DFT results

| compound | space group | case | theory | remark | average volume per atom [Å³ per atom] | experiment |
|---|---|---|---|---|---|---|
| Sc3CoRuNi | I4/mmm | - | HSE06 | doubtful: a missing or small moment may come from starting with too little spin, or none | 15.6 | - |
| AuBiS2 | R-3m | +0.75% biaxial strain in the (0001) plane | r2SCAN | - | 28.9 | - |
| As3BIn4Sb2 | R3m, rhombohedral | - | PET-OMat-S (machine-learned potential) | - | 29.2 | - |
| CaZnP | C2/m | - | PET-OMat-S (machine-learned potential) | - | 21.5 | - |
| 2H-SiC | P63mc | -1.6% uniaxial strain along [1-100] | EDIP (force field) | - | 10.3 | unstrained SiC (P63mc): volume 10.34 Å³/atom (diffraction) |
| GePb3Se8 | P2/m, monoclinic | - | r2SCAN+rVV10 | - | 25.2 | - |
| Cu4STe3Ti | Cm, monoclinic | - | PBEsol | - | 21.2 | - |
| GeTi3Zn2 | P4/mmm, tetragonal | - | SOGGA | - | 14.8 | - |